First-principles data

Formula  Symmetry  Case  Functional  Remark  Result  expt.
Pb<sub>2</sub>TiLiO<sub>6</sub>  R3, No. 146  ε_[1-100] = +3%, uniaxial  LAK  -  density of electronic states g(E) within roughly 0.2 eV on either side of the Fermi level 0.277 states/eV per atom  -
SnMn<sub>3</sub>  Fm-3m, No. 225  uniaxially strained by -4.5% along [001], zero transverse strain  WC  not the ground state; doubtful  net magnetization 0.26 μB per atom  -
In<sub>3</sub>Ni<sub>5</sub>  Cmmm, No. 65  -0.8% (010) biaxial strain  hybrid DFT (HSE06)  -  energy difference ΔE with respect to the unstrained lattice 1.177 meV atom⁻¹; mean biaxial stress (tension positive) -1.323 GPa  -
B27 TiSi  -  -  DFT (PBEsol)  -  cell volume per atom 14.5 Å³ per atom  -
SrNiSO6  P312  -  MACE-MPA-0+D3(BJ) (machine-learned potential)  -  stiffness matrix element C44 39.01 GPa; VRH Poisson's ratio 0.296; longitudinal sound speed in the polycrystalline material 6.590 km s⁻¹; aggregate shear-wave velocity V<sub>S</sub> 3.545 km s⁻¹; θ<sub>D</sub>^el 517.5 K  -
Ag<sub>2</sub>SbAlSe<sub>4</sub>  Ama2, No. 40  -  DFT (PBEsol)  -  enthalpy of formation -0.25 eV atom⁻¹  -
ReNi7  Fm-3m  -  SevenNet-0 (machine-learned potential)  -  enthalpy of formation -0.05 eV atom⁻¹  -
Cu<sub>3</sub>Ta<sub>2</sub>  I4/mmm, No. 139  -  revTPSS  doubtful: it includes the strain energy of another functional's geometry  enthalpy of formation 0.13 eV atom⁻¹  -
UWB4  Cmmm  -  SevenNet-l3i5 (machine-learned potential)  -  cell volume per atom 10.5 Å³ per atom  -
GaNi<sub>7</sub>As<sub>2</sub>  I4/mmm, No. 139  +2% (001) biaxial strain  DFT (PBEsol)  -  cell volume per atom 12.3 Å³ per atom  -
Ni8Mg  I4/mmm  -  EAM (force field)  -  K<sub>0</sub> 122 GPa  -
PdFeN<sub>2</sub>  I-42d, No. 122  -  DFT (r2SCAN)  -  mass density 7.175 g/cm³; average nearest-neighbor distance 1.861 angstrom; lattice parameter a 4.621 angstrom; c-axis length 8.249 angstrom; mean Fe-site bond distance (CN = 4) 1.778 angstrom  -
SnGe<sub>3</sub>Si<sub>10</sub>  R3m, No. 160  (0001) in-plane biaxial strain of +2%, no out-of-plane cell relaxation  DFT (r2SCAN)  -  average nearest-neighbor distance 2.406 angstrom; distance from germanium to the closest atom in its first coordination shell 2.397 angstrom; distance from germanium to the furthest atom in its first coordination sphere 2.550 angstrom  -
BaSrAu3Pb4As  Pmm2  -  SevenNet-0 (machine-learned potential)  -  enthalpy of formation -0.41 eV atom⁻¹  -
rhombohedral Ni<sub>3</sub>C  -  -  DFT (r2SCAN)  -  lattice parameter a 4.557 angstrom; c-axis length 12.84 angstrom; mass density 8.115 g/cm³; average nearest-neighbor distance 1.871 angstrom  a = 4.583, c = 12.99 Å (trigonal); Ni3C (trigonal, R-3c): density = 7.957 g/cm³
ScBa<sub>3</sub>O  Pm-3m, No. 221  -  WC  -  enthalpy of formation -0.88 eV atom⁻¹  -
Si2C3  R3m  at 2 GPa  r2SCAN+rVV10  doubtful: the cell's symmetry or starting geometry may have kept it from a lower structure  cell volume per atom 9.6 Å³ per atom  -
BiSeI  P2<sub>1</sub>/m, No. 11  +1% (100) biaxial strain  SevenNet-l3i5+D3(BJ) (machine-learned potential)  -  cell volume per atom 34.9 Å³ per atom  unstrained BiSeI (Pnma): volume = 32.34 Å³/atom (293 K, diffraction)
SO<sub>3</sub>  P6<sub>3</sub>22, No. 182  -  TASK  -  calculated direct gap E<sub>g</sub>,dir 0.178 eV  -
AsAl<sub>2</sub>CNO  R-3m, No. 166  -  DFT (r2SCAN)  -  enthalpy of formation -0.71 eV atom⁻¹  -
Al<sub>4</sub>AgIrSc<sub>2</sub>  Amm2, No. 38  -1.5% (010) biaxial strain  MACE-MPA-0 (machine-learned potential)  -  cell volume per atom 17.3 Å³ per atom  -
In<sub>2</sub>Cu<sub>2</sub>Au<sub>7</sub>  Immm, No. 71  +1.5% (001) biaxial strain  DFT (r2SCAN)  -  distance from indium to the furthest atom in its first coordination sphere 3.167 angstrom; out-of-plane strain ε<sub>⊥</sub> for the (001) orientation -1.912 %  -
Ti<sub>2</sub>HfN<sub>3</sub>  C2/m, No. 12  +0.5% (010) biaxial strain  DFT (PBEsol)  -  cell volume per atom 10.2 Å³ per atom  -
MnFe3Co3Pt  Pmm2  -  DFT (PBEsol)  -  cell volume per atom 11.6 Å³ per atom  -
Y2Ag2ZrSnS8  C2/m  -  DFT (r2SCAN)  -  enthalpy of formation -1.39 eV atom⁻¹  -
RbTlSc2Se4  P-6m2  -  GAM  -  enthalpy of formation -1.08 eV atom⁻¹  -
Au3Cu  Pm-3m  +2% biaxial strain in the (111) plane  DFT (PBEsol)  -  cell volume per atom 16.2 Å³ per atom  unstrained Au3Cu (Pm-3m): volume = 15.58 Å³/atom (diffraction)
MoCoCaSrO<sub>6</sub>  P4<sub>2</sub>/m, No. 84  -  GAM  doubtful: it includes the strain energy of another functional's geometry  relative energy vs. I-4 ordering 5.948 meV atom⁻¹  -
MoZnF<sub>6</sub>  P4/mmm, No. 123  ordered P4/mmm structure with 33% unlike-atom pairs  DFT (PBEsol)  -  density of electronic states g(E) within roughly 0.4 eV on either side of the Fermi level 0.353 states/eV per atom; spin polarization P close to the Fermi level 54.45 %; max. atomic spin moment m<sub>s</sub> 1.417 Bohr magnetons; relative energy vs. Fm-3m ordering 147.0 meV atom⁻¹  -
AgSbTe2  R-3m  -  PET-MAD-S 1.6 (machine-learned potential)  -  θ<sub>D</sub>^el 177.1 K  -
Cs<sub>2</sub>SCl<sub>4</sub>Br<sub>2</sub>  I4/mmm, No. 139  -  DFT (LDA)  -  lowest zone-center optical phonon frequency (negative if imaginary) 59.02 cm^-1  -
TlLaS<sub>2</sub>  Imma, No. 74  -  MACE-MPA-0 (machine-learned potential)  -  enthalpy of formation -1.42 eV atom⁻¹  -